DFT results

We ran DFT (r2SCAN) on a (0001)-oriented Zr6ON surface in P-31c, no. 163 and found that its vacuum work function is 4.1 eV.
When Cr2UO6 in P-31m, no. 162 is calculated with r²SCAN+U, the shear modulus G is 88 GPa and the Young modulus is 234 GPa.
We ran Boltzmann equation in r²SCAN on perovskite KZnF3 and found that its r2SCAN coherence fraction κC/(κP + κC) at room temperature is 12.7 %, its ratio of largest to smallest principal lattice thermal conductivity at room temperature from the phonon Boltzmann equation at the r²SCAN level is 1.00, its lowest directional κL at room temperature (r2SCAN, phonon BTE) is 3.32 W/(m·K), its mean phonon Γ/ω (r2SCAN, 300 K) is 6.1 % and its r2SCAN BTE lattice thermal conductivity at room temperature, averaged over x, y and z is 3.32 W/(m·K). In the lab, it shows a thermal conductivity of 5.5 W/(m K) (295 K).
We ran hybrid DFT (HSE06) on half-Heusler ZrNiSn and found that its calculated smallest direct band-gap energy Eg,dir is 1.23 eV and its bandgap calculated with spin–orbit coupling (SOC) is 0.59 eV. When it is measured, the smallest direct gap is 1.0 eV (half-Heusler, single crystal, optical reflectivity with Kramers-Kronig analysis) and the band gap is 0.45 eV (half-Heusler, single crystal, optical reflectivity with Kramers-Kronig analysis).
When Mg2GaAsN4 in Pmn21, no. 31 is calculated with hybrid DFT (HSE06), the maximum directional lattice thermal conductivity κ_lat at room temperature (BTE with HSE06 force constants) is 68.62 W/(m·K).
We ran hybrid DFT (HSE06) on BiInTe in P-3m1, no. 164 and found that its ΔEf is -0.3 eV/atom.
When YHg in Pm-3m is calculated with Eliashberg theory (on r²SCAN's linear response, with PBEsol's spin-orbit correction), the Sommerfeld coefficient γ (r2SCAN, SOC-corrected where applicable) is 4.53 mJ/(mol K²), the Tc (anisotropic Eliashberg, r2SCAN, any SOC correction included) is 1.0 K, the λep is 0.57, the superconducting critical temperature Tc from the isotropic Eliashberg equations is 1.0 K, the London penetration depth λL in the clean limit is 53 nm and the r2SCAN superconducting coherence length in the clean limit, including any spin-orbit correction is 533 nm.
When NaLiTe in Pnma is calculated with hybrid DFT (HSE06), the calculated band-gap energy is 3.1 eV.
We ran DFT (r2SCAN) on a (301)-oriented Cu8In surface in I4/mmm, no. 139 and found that its E_surf is 1.3 J m⁻².
We ran HSEsol on In5SnSb3Te in P1, no. 1 and found that its ΔEf is -0.2 eV/atom.
When CuCdAuSiTe4 in I-4 (temperature: 300) is calculated with DFT (PBEsol), the four-phonon scattering fraction for heat-carrying phonons at room temperature (BTE, PBEsol) is 23.9 % and the Λ50 (PBEsol phonon BTE, 300 K) is 26.8 nm.
We ran HSE06, with r²SCAN's spin-orbit correction on AgZn2BO4 in I-42m, no. 121 (wavelength: 280, thickness: 2000, diameter: 50, bias: 3, gap: HSE06, bands: semilocal) and found that its calculated photodiode band gap is 2.05 eV.
When a (21-30)-oriented Hf5Sn3 surface in P63/mcm, no. 193 is calculated with r²SCAN+rVV10, the vacuum work function is 4.6 eV.
We ran DFT (PBEsol) on Co5Ni7 in Cmmm, no. 65 and found that its mean spin polarization of the phonon-limited electrical conductivity is 93 %, its maximum spin polarization of the phonon-limited current over all directions is 96 %, its absolute value of the average spin polarisation of the phonon-limited current is 93 % and its ρph(300 K) along the most conductive axis is 1.95 uOhm cm.
We ran DFT (r2SCAN) on CsMnH3 in P63/mmc, no. 194 and found that its V/N is 18 Å³ per atom.
We ran DFT (r2SCAN) on TbRhIn in P-62m and found that its ΔEf is -0.9 eV/atom.
When Zn3SeS2 in Fdd2, no. 43 is calculated with r²SCAN+rVV10, the mass density is 4.62 g/cm3, the energy above the convex hull of competing phases is 6 meV atom⁻¹ and the cohesive energy is 3.24 eV/atom.
When Pd5Al2 in Ibam, no. 72 is calculated with r²SCAN, from the optical spectrum, the free-carrier plasma frequency ωp is 4.61 eV.
When AsI7 in P-421m, no. 113 is calculated with r²SCAN+rVV10, the total magnetic moment per atom is 0.0 Bohr magnetons per atom.
When ZnSe is calculated with DFT (r2SCAN), the static dielectric constant κ is 10. When ZnSe (F-43m) is measured, the static permittivity is 9.2 (300 K).
We ran Boltzmann equation in r²SCAN+U on LaMnInO5 in Pbam, no. 55 and found that its proportion of κ_lat due to intermode phonon tunnelling at room temperature (Boltzmann transport, r²SCAN+U) is 5.47 % and its mode-averaged phonon linewidth normalized by frequency at room temperature in r2SCAN with a Hubbard U correction is 1.5 %.
We ran hybrid DFT (HSE06) on AgZnInSe3 in Cm, no. 8 and found that its calculated smallest direct band-gap energy Eg,dir is 0.92 eV, its mass density is 5.49 g/cm3 and its energy above the convex hull of competing phases is 19 meV atom⁻¹.
We ran Boltzmann transport at a constant relaxation time (r²SCAN's bands fitted to HSE06's, with spin-orbit coupling) on Na2AuSb in Cmcm, no. 63 (temperature: 600, bands: hse06, doping: 19) and found that its CRTA Seebeck coefficient α at nh = 10¹⁹ cm⁻³ and T = 600 K is 380 μV K⁻¹, its conductivity effective mass m*c for 10¹⁹ cm⁻³ p-type doping at 600 K is 0.49 m₀, its Nv*K* (p-type, 10¹⁹ cm⁻³, 600 K) is 2.8, its p-type PF_max (600 K, τ = 10 fs) is 65.4 μW/(cm K²), its peak thermoelectric power factor (PF) for holes along the most favourable axis at 600 K with a constant relaxation time of 10 fs is 131.1 μW/(cm K²) and its peak σS² along the most favourable axis relative to σS² along the least favourable axis at equal p-type doping (600 K) is 37.6.
We ran r²SCAN+rVV10 on GeSbS in P-1, no. 2 and found that its ΔEf is -0.1 eV/atom.
When Sc2SiTe in Cmcm is calculated with DFT (r2SCAN), the mass density is 4.61 g/cm3, the energy above the convex hull of competing phases is 27 meV atom⁻¹, the cohesive energy is 4.84 eV/atom and the density of states at the Fermi level is 0.46 per eV per atom.
When Pt2NiGe in P4/mmm is calculated with DFT (r2SCAN), the ΔEf is -0.3 eV/atom.
When MnInSiO5 in Pnnm, no. 58 is calculated with r²SCAN+U, the calculated band-gap energy is 2.2 eV.
When AgIn2SbTe2 in I-4m2, no. 119 (temperature: 300) is calculated with Boltzmann equation in the hybrid HSE06, the average lattice thermal conductivity at room temperature from the Boltzmann transport equation (HSE06) is 3.11 W/(m·K), the HSE06 Boltzmann-transport lattice thermal conductivity κl along the poorest-conducting direction at room temperature is 2.16 W/(m·K), the max/min LTC anisotropy at room temperature (DFT-HSE06 + BTE) is 1.65 and the mean frequency-normalised phonon linewidth at room temperature from HSE06 Boltzmann transport is 2.99 %.
When Li3Cu2Zn4 in P-3m1 is calculated with DFT (r2SCAN), the mass density is 5.81 g/cm3, the energy above the convex hull of competing phases is 3 meV atom⁻¹, the cohesive energy is 2.22 eV/atom and the density of states at the Fermi level is 0.27 per eV per atom.
When MnO2 in P-31m, no. 162 is calculated with r²SCAN+U (remark: without scattering by spins), the r2SCAN+U phonon thermal conductivity in the a direction at room temperature from Boltzmann transport theory is 37.86 W/(m·K), the lattice thermal conductivity along the b axis at room temperature (BTE, r2SCAN+U) is 37.86 W/(m·K), the c-axis lattice thermal conductivity at room temperature from the Boltzmann transport equation with r2SCAN+U is 37.54 W/(m·K), the largest eigenvalue of κ_lat (r2SCAN+U, phonon BTE, T = 300 K) is 37.86 W/(m·K) and the orientation-averaged κph at room temperature with all elements monoisotopic (Boltzmann transport, r2SCAN with a Hubbard U correction) is 37.81 W/(m·K). When MnO2 (phase not stated) is measured, the thermal conductivity is 7.234 W/(m K) (298 K). When MnO2 (α, I4/m) is measured, the thermal conductivity is 0.65 W/(m K) (300 K, n-type, hydrothermally synthesized sample).
We ran r²SCAN+U with the gap of HSE06, with independent particles on BaV3O8 in P21/m, no. 11 and found that its imaginary part of the film's refractive index at 248 nm is 0.38 and its Re(ñ) of the film at 248 nm is 2.84.
When Co3Se8 in R-3, no. 148 is calculated with DFT (r2SCAN), the total magnetic moment per atom is 0.1 Bohr magnetons per atom.